Calculated properties

formula & symmetry & system & method & remark & result & experimental value \\
\hline
Ga4InN5 & R-3m & - & PBEsol & - & effective mass of electrons 0.23 m0 & - \\
monoclinic Ni3PtGe4 & Pm & - & MACE-MPA-0 (machine-learned potential) & - & V/N 14.6 Å³ per atom & - \\
trigonal ZnBe3Se4 & P3m1 & - & PBEsol & - & mass per unit volume 4.638 g cm⁻³; mean NN distance 2.249 Å; unit-cell parameter a 3.707 Å; c-axis lattice parameter 12.28 Å; average nearest-neighbor distance at the 4-coordinate Be site 2.251 Å & - \\
tetragonal GaScAlN3 & I4mm & - & PBE & - & hole conductivity effective mass (directional harmonic mean) 0.331 m0 & - \\
8H-ZnS & P63mc & +3% uniaxial strain along [0001] & HSE06@PBE & - & theoretical bandgap 2.98 eV & unstrained ZnS (8H, P63mc): band gap = 3.83 eV \\
PdTe2 & P-3m1 & at 1 GPa & PBEsol & - & DOS near EF (about ±0.2 eV) 0.493 states/eV per atom & - \\
trigonal Ga3AlN4 & P3m1 & -1.5% uniaxial strain parallel to [11-20] & PET-OMAD-S (machine-learned potential) & - & strain energy 2.239 meV/atom; uniaxial normal stress (compression negative) -4.266 GPa & - \\
hexagonal InScZrC & P-6m2 & biaxially strained by -3% in the (10-10) plane & r2SCAN & doubtful & strain energy 26.85 meV/atom & - \\
tetragonal InZnAg6 & P4/mmm & -1.6% uniaxial strain parallel to [100] & PBE & - & c-axis lattice parameter 8.364 Å; mass per unit volume 9.543 g cm⁻³; mean NN distance 2.884 Å; shortest In–neighbor distance in the first coordination shell 2.934 Å; longest In–neighbour distance in the first coordination sphere 3.018 Å; strain averaged over the two transverse directions 0.707 % & - \\
diamond (C) & - & - & PBE & - & V/N 5.7 Å³ per atom & volume = 5.67 Å³/atom (303 K, diffraction) \\
SnZrSe4 & - & 2D form, -1.6% equibiaxial in-plane strain & PET-OMAD-S (machine-learned potential) & - & strain energy 4.656 meV/atom; average in-plane stress σ2D (+ tensile, − compressive) -1.158 N/m & - \\
3C-SiC & F-43m & - & HSE06 & - & theoretical smallest direct gap 5.737 eV & smallest direct gap = 6.0 eV (cubic, 300 K) \\
orthorhombic MnAs & Pnma & biaxially strained by -1% in the (001) plane & PBEsol & - & longest As–neighbour distance in the first coordination sphere 2.535 Å; εzz (z normal to the (001) plane) 0.852 % & - \\
trigonal Al2GaInSb4 & P3m1 & - & PET-MAD-S 1.6 (machine-learned potential) & - & elastic stiffness constant C44 20.41 GPa; Poisson's ratio (Voigt–Reuss–Hill average) 0.274; empirically estimated Vickers hardness 3.901 GPa; longitudinal sound velocity vl (polycrystalline) 4.109 km/s; transverse sound velocity vt of the polycrystalline aggregate 2.294 km/s; Debye temperature from elastic wave velocities 242.9 K & - \\
TiSi2O6 & C222 & +2.4% biaxial strain in the (100) plane & HSE06 & - & theoretical smallest direct gap 5.870 eV & - \\
tetragonal NbTaAg2O6 & P4/m & - & revPBE & - & hole conductivity effective mass (directional harmonic mean) 0.829 m0 & - \\
monoclinic Sn2Hf2S7Te & Cm & pressure: 4 GPa & rev-vdW-DF2 & - & theoretical bandgap 0.00 eV & - \\
orthorhombic TiZrPb2O6 & Amm2 & - & HSE06 & - & theoretical bandgap 3.86 eV & - \\
rhombohedral SnGeSeTe & R3m & - & rVV10 & without LO-TO splitting & highest optical phonon frequency at Γ 163 1/cm & - \\
Sn2PbBaF8 & - & 2D form, +3% equibiaxial in-plane strain & PBE+D3(BJ) & - & strain energy 9.082 meV/atom; average in-plane stress σ2D (+ tensile, − compressive) 1.628 N/m & - \\
orthorhombic CuSiO3 & Pmn21 & pressure: 1 GPa & PBE+D3(BJ) & doubtful & b-axis lattice constant 4.380 Å & - \\
tetragonal Fe2In2CSe & P4mm & biaxially strained by +1.6% in the (001) plane & PET-OMat-S (machine-learned potential) & - & strain energy 4.012 meV/atom; half-trace of the in-plane stress tensor (compression negative) 1.934 GPa & - \\
TlBiS2 & R-3m & -3.6% uniaxial strain along [11-20] & PET-OMat-S (machine-learned potential) & - & lowest zone-centre optic mode frequency (negative when imaginary) 37.94 1/cm & - \\
orthorhombic VTiPb2S6 & Pmm2 & biaxially strained by +0.8% in the (001) plane & LDA & - & longest V–neighbour distance in the first coordination sphere 2.055 Å; εzz (z normal to the (001) plane) -2.191 % & - \\